Computed values

Task: estimate the r²SCAN+D3(BJ) result for TiSn2Te6 in R-3 (R-3 order with 67% unlike pairs).
Answer: lattice parameter along the a axis 7.197 angstrom, c-axis lattice parameter 18.31 angstrom, calculated density 6.373 g/cm3 and mean nearest-neighbor separation 2.821 angstrom

In experiments on C7H5Br2NO2 (P-1), a = 4.259, b = 8.674, c = 12.083 Å (single crystal, 293 K, single-crystal X-ray diffraction, on the paper's own axes).
Task: estimate the r²SCAN+D3(BJ) result for C7H5Br2NO2 in P-1 (at 3 GPa).
Answer: lattice parameter along the a axis 3.966 angstrom, cell length b 8.447 angstrom, c-axis lattice parameter 11.25 angstrom, calculated density 2.770 g/cm3, mean nearest-neighbor separation 1.235 angstrom and shortest O–neighbor distance in the first coordination shell 0.979 angstrom

Q: What does r²SCAN give for AuPd2NiSn2 in P3m1?
A: The lattice parameter along the a axis is 4.473 angstrom, the c-axis lattice parameter is 5.734 angstrom, the calculated density is 11.79 g/cm3 and the mean nearest-neighbor separation is 2.669 angstrom.

Q: What does HSE06 give for MnCuRbTe2 in I-4m2, #119 (uniaxial strain ∥ [001]: +1.2%)?
A: The lattice parameter along the a axis is 4.402 angstrom, the c-axis lattice parameter is 15.62 angstrom, the calculated density is 5.039 g/cm3, the mean nearest-neighbor separation is 2.966 angstrom, the shortest Mn–neighbor distance in the first coordination shell is 2.745 angstrom and the largest Mn–ligand distance in the first coordination shell is 3.113 angstrom.

Task: estimate the PBEsol result for Fe2Co9Pd in P3m1 (+1% uniaxial strain along [0001]).
Answer: lattice parameter along the a axis 2.494 angstrom, c-axis lattice parameter 24.50 angstrom, calculated density 9.421 g/cm3, mean nearest-neighbor separation 2.448 angstrom, shortest Pd–neighbor distance in the first coordination shell 2.494 angstrom and largest Pd–ligand distance in the first coordination shell 2.676 angstrom

Q: What does r²SCAN+rVV10 give for PtSCl2 in P-1, #2 ((100)-plane biaxial strain: +1.2%)?
A: The lattice parameter along the a axis is 3.966 angstrom, the cell length b is 6.588 angstrom, the c-axis lattice parameter is 7.580 angstrom, the calculated density is 5.405 g/cm3, the mean nearest-neighbor separation is 2.197 angstrom and the shortest Cl–neighbor distance in the first coordination shell is 2.079 angstrom.

Task: estimate the r²SCAN result for Ga5InAl2As7Sb in Pm, #6 (uniaxial strain ∥ [001]: +1%).
Answer: lattice parameter along the a axis 7.073 angstrom, cell length b 4.080 angstrom, c-axis lattice parameter 13.75 angstrom, calculated density 4.951 g/cm3, mean nearest-neighbor separation 2.486 angstrom and shortest Ga–neighbor distance in the first coordination shell 2.448 angstrom

Q: What does r²SCAN give for Sc2S in P6_3mc, #186 (under 2 GPa)?
A: The lattice parameter along the a axis is 3.512 angstrom, the c-axis lattice parameter is 11.39 angstrom, the calculated density is 3.329 g/cm3, the mean nearest-neighbor separation is 2.544 angstrom, the shortest S–neighbor distance in the first coordination shell is 2.543 angstrom and the largest S–ligand distance in the first coordination shell is 2.546 angstrom.

Q: What does r²SCAN+rVV10 give for ScSb3Se6 in R-3m, #166 ((0001)-plane biaxial strain: +0.5%)?
A: The lattice parameter along the a axis is 4.008 angstrom, the c-axis lattice parameter is 115.3 angstrom, the calculated density is 5.489 g/cm3, the mean nearest-neighbor separation is 2.783 angstrom, the shortest Sc–neighbor distance in the first coordination shell is 2.634 angstrom and the largest Sc–ligand distance in the first coordination shell is 2.877 angstrom.

As measured, WSe2 (P63/mmc) at ambient pressure has a density of 9.2 g/cm³.
Q: What does r²SCAN+rVV10 give for WSe2 in P-6m2, #187 (under 1.5 GPa)?
A: The lattice parameter along the a axis is 3.288 angstrom, the c-axis lattice parameter is 19.87 angstrom, the calculated density is 9.150 g/cm3, the mean nearest-neighbor separation is 2.528 angstrom, the shortest W–neighbor distance in the first coordination shell is 2.528 angstrom and the largest W–ligand distance in the first coordination shell is 2.529 angstrom.

Task: estimate the r²SCAN result for Au2CdGeS4 in Pmn21.
Answer: lattice parameter along the a axis 7.873 angstrom, cell length b 7.204 angstrom, c-axis lattice parameter 6.587 angstrom, calculated density 6.287 g/cm3, mean nearest-neighbor separation 2.297 angstrom and shortest Cd–neighbor distance in the first coordination shell 2.542 angstrom

Q: What does r²SCAN+D3(BJ) give for C4H5N2O3P in P21/c (at 3 GPa)?
A: The lattice parameter along the a axis is 7.394 angstrom, the cell length b is 10.76 angstrom, the c-axis lattice parameter is 6.638 angstrom, the calculated density is 2.014 g/cm3, the mean nearest-neighbor separation is 1.188 angstrom and the shortest N–neighbor distance in the first coordination shell is 1.094 angstrom.